Calculated properties

## Pd3In [Pm-3m]
DFT-r2SCAN results
cell volume per atom: 16.0 Å^3/atom

## NiGaSn intermetallic [F-43m]
vdW-DF3-opt1 results
theoretical band gap: 0.00 eV

## tellurium (Te) [Pm-3m], at 1.5 GPa
DFT-r2SCAN results
theoretical band gap: 0.00 eV
measured: Te (P3221) at ambient pressure: band gap 0.33 eV

## La₂CuAuZn₄SnGe [Amm2]
AM05 results
remark: doubtful: it includes the strain energy of another functional's geometry
mixing enthalpy with respect to Amm2 La₂CuAuZn₄Ge₂ and Amm2 La₂CuAuZn₄Sn₂: -2.513 meV atom⁻¹